DFT results

compound, symmetry, system, functional, remark, result, experimental value
zinc-blende tin monotelluride, -, -, r²SCAN, doubtful: the gap is so narrow that the bands may be crossed or inverted, theoretical smallest direct gap 0.867 eV, "SnTe (rock salt, Fm-3m): band gap = 0.18 eV"
ordered Cd0.4Zn0.6Se0.6Te0.4, R3m, -, GW (G0W0@r2SCAN), -, theoretical smallest direct gap 0.995 eV, -
C7H9NO6S, P-1, -, HSE06+D3(BJ), -, theoretical smallest direct gap 4.438 eV, -
trirutile zinc tantalate, -, +0.5% biaxial strain in the (100) plane, HSE, -, theoretical smallest direct gap 4.420 eV; median energy of the optical transitions 8.629 eV, unstrained ZnTa2O6 (Pbcn): band gap = 4.36 eV
vacancy-ordered double perovskite rubidium hexabromotellurate(IV), Fm-3m, -, GGA-PBEsol, -, theoretical smallest direct gap 2.129 eV, -
MgBeSi2As4, I-4, -2% biaxial strain in the (001) plane, mBEEF, -, theoretical smallest direct gap 1.697 eV, -
ordered Pt2AgSe1.5S1.5, P3m1, -, AM05, doubtful: the gap is so narrow that the bands may be crossed or inverted, theoretical smallest direct gap 0.246 eV, -
ordered In0.5Ga0.5S0.5Se0.5, Pmn21, +1% biaxial strain in the (001) plane, HSE06@PBE, -, theoretical smallest direct gap 2.254 eV, -
Ba2HfOS3, Immm, -1% biaxial strain in the (001) plane, vdW-DF-cx, -, theoretical smallest direct gap 1.457 eV, -
In2Ga3Al2P7, R3m, -, GGA-PBEsol, -, theoretical smallest direct gap 1.055 eV, -
GeP2O6F2, P-3, -, DD-r2SCANH, -, theoretical smallest direct gap 10.18 eV, -
K4AuCuAsP, Cm, at 1 GPa, r²SCAN, -, theoretical smallest direct gap 1.324 eV, -
C10H16N2O2, P-1, at 1.5 GPa, HSE06+D3(BJ), -, theoretical smallest direct gap 4.131 eV, -
CaCu2S2, P-3m1, -, LDA+U, -, theoretical smallest direct gap 1.429 eV, -
K3SF, Pm-3m, -, DSH, -, theoretical smallest direct gap 4.681 eV; median energy of the optical transitions 8.406 eV, -
Cs6BiSbS6, R3m, -, HSE, -, theoretical smallest direct gap 3.066 eV; median energy of the optical transitions 6.914 eV, -
BaCaBiF, P4/nmm, -, PBE0, -, theoretical smallest direct gap 2.357 eV, -
C4H6N2O4, P-1, at 1 GPa, LC-ωPBE, -, theoretical smallest direct gap 10.54 eV, -
CuNbO3, P21/c, +0.8% biaxial strain in the (100) plane, HSE, -, theoretical smallest direct gap 1.912 eV; median energy of the optical transitions 6.003 eV, "unstrained CuNbO3 (C2/m): smallest direct gap = 2.09 eV (powder, diffuse reflectance)"
Ag3P11, Cm, +1% biaxial strain in the (100) plane, GLLB-SC, -, theoretical smallest direct gap 1.904 eV, -
ZrSe3 (zirconium triselenide), P21/m, +2% biaxial strain in the (001) plane, HSE03, -, theoretical smallest direct gap 1.369 eV, -
M-niobia, -, +2% uniaxial strain along [110], HSE, -, "theoretical smallest direct gap 3.553 eV; energy relative to the unstrained cell 4.354 meV/atom; uniaxial stress, positive in tension 4.612 GPa", "unstrained Nb2O5 (orthorhombic, Pbam): band gap = 3.5 eV"
Cd2Zn5S7, R3m, -, GGA-PBEsol, -, theoretical smallest direct gap 1.440 eV, -
C18H14O2Se2, P-1, on the lattice of C18H14O2S2, r2SCAN+D3(BJ), -, theoretical smallest direct gap 1.062 eV, -